How well do first-principles methods describe Rb2PuO2Cl4 (C2/m)?

### Volume
| source | value | notes |
|---|---|---|
| CHGNet 0.3.0 (machine-learned potential) | 29.29 Å³/atom | calculated |
| DFT (PBEsol) | 26.16 Å³/atom | calculated |
| mBEEF | 27.76 Å³/atom | calculated |
| r2SCAN+rVV10 | 25.64 Å³/atom | calculated |
| r2SCAN meta-GGA | 27.03 Å³/atom | calculated |
| r2SCAN+U | 27.22 Å³/atom | calculated |
| experiment | 26.12 Å³/atom | 100 K, diffraction |